Calculated properties

BaPt2Zn2 (I4/mmm, No. 139), under +2.25% shear between [100] and [001] by PBEsol (remark: without LO-TO splitting) → highest zone-center phonon 174 cm-1
In2GaAlSb3As (P1, No. 1), -2% (001) biaxial strain by PBEsol (remark: without LO-TO splitting) → highest zone-center phonon 336 cm-1
InHOSe (P21/m, No. 11) by PBEsol (remark: without LO-TO splitting) → highest zone-center phonon 3291 cm-1
In2GaAl2P5 (R3m) by PBEsol (remark: without LO-TO splitting) → highest zone-center phonon 446 cm-1
VIr2Zn (P4/mmm, No. 123), -2% (001) biaxial strain by HSE06 (remark: without LO-TO splitting) → highest zone-center phonon 313 cm-1
Na4H2O2BrCl (Pm, No. 6), uniaxial strain ε = -2% along [010] by CAM-B3LYP (remark: without LO-TO splitting) → highest zone-center phonon 3824 cm-1
Fr4ClBr3 (Pm-3m) by vdW-DF2 (remark: without LO-TO splitting) → highest zone-center phonon 81 cm-1
D022 TaPd3 (I4/mmm, No. 139), uniaxial strain ε = +1.2% along [100] by HSE06 (remark: without LO-TO splitting) → highest zone-center phonon 218 cm-1
LiSrCuF6 (P312, No. 149), +2.25% [1-100] uniaxial strain, lateral dimensions fixed by r2SCAN (remark: without LO-TO splitting) → highest zone-center phonon 510 cm-1
CuGaSn (F-43m) by LDA (remark: without LO-TO splitting) → highest zone-center phonon 174 cm-1
In5P4Sb (I-4m2, No. 119), -1% (001) biaxial strain by r2SCAN (remark: without LO-TO splitting) → highest zone-center phonon 327 cm-1
Ti3NbRu4 (P4/mmm, No. 123) by PET-OMat-S (machine-learned potential) (remark: without LO-TO splitting) → highest zone-center phonon 351 cm-1
Ni2AgGa2 (P-3m1, No. 164), same cell size and shape as Pt2AgGa2 by HSE06 (remark: without LO-TO splitting) → highest zone-center phonon 161 cm-1
Sr4Ti3O10 (I4/mmm, No. 139), -1% (001) biaxial strain by PBEsol (remark: without LO-TO splitting) → highest zone-center phonon 718 cm-1
Li2TlAsI6 (R-3, No. 148) by MACE-MPA-0 (machine-learned potential) (remark: without LO-TO splitting) → highest zone-center phonon 215 cm-1
Sc2RuPd (P4/mmm) by r2SCAN (remark: without LO-TO splitting) → highest zone-center phonon 326 cm-1
Cu2PdZn3 (P4/mmm) by MACE-MPA-0 (machine-learned potential) (remark: without LO-TO splitting) → highest zone-center phonon 181 cm-1
Mg3PI3 (Pm) by PET-MAD-S 1.6+D3(BJ) (machine-learned potential) (remark: without LO-TO splitting) → highest zone-center phonon 410 cm-1
GeSi2 (P2/m, No. 10) by PBEsol (remark: without LO-TO splitting) → highest zone-center phonon 489 cm-1
CsLaS2 (R-3m, No. 166) by r2SCAN (remark: without LO-TO splitting) → highest zone-center phonon 243 cm-1
Ca2IrGaN (P4/mmm, No. 123) by PET-OMat-S (machine-learned potential) (remark: without LO-TO splitting) → highest zone-center phonon 832 cm-1
SnTe2 (P-3m1, No. 164) by rVV10 (remark: without LO-TO splitting) → highest zone-center phonon 128 cm-1
Sc3Te2Se (P-3m1, No. 164), uniaxial strain ε = -4.5% along [0001] by r2SCAN (remark: without LO-TO splitting) → highest zone-center phonon 232 cm-1
Cs2MoOBr5 (I4mm), on the lattice of Cs2MoOCl5 by r2SCAN (remark: without LO-TO splitting) → highest zone-center phonon 968 cm-1
rock salt InAs (Fm-3m, No. 225) by GFN1-xTB (tight binding) (remark: without LO-TO splitting) → highest zone-center phonon 208 cm-1 [observed: InAs (F-43m): highest zone-centre phonon = 216.3 cm⁻¹ (Raman line scan)]
InVO2 (R-3m, No. 166), under +3% shear between [0001] and [1-100] by r2SCAN (remark: without LO-TO splitting) → highest zone-center phonon 501 cm-1
InGaBAlSb4 (Pm, No. 6) by PET-OMAD-S (machine-learned potential) (remark: without LO-TO splitting) → highest zone-center phonon 484 cm-1
Al2InGaN4 (Amm2, No. 38) by HSE06 (remark: without LO-TO splitting) → highest zone-center phonon 739 cm-1
Fr2K2OBr2 (I4/mmm) by r2SCAN+D3(BJ)-ATM (remark: without LO-TO splitting) → highest zone-center phonon 245 cm-1
Li2InGaSe4 (I-4, No. 82) by r2SCAN+D3(BJ) (remark: without LO-TO splitting) → highest zone-center phonon 370 cm-1
hexagonal WC (P-6m2), +0.8% uniaxial strain along [0001] by SevenNet-0 (machine-learned potential) (remark: without LO-TO splitting) → highest zone-center phonon 457 cm-1
FeCo2AlC (P4/mmm, No. 123), -2% (100) biaxial strain by HSE06 (remark: doubtful: the reference from which the result counts may be unsound; without LO-TO splitting) → highest zone-center phonon 875 cm-1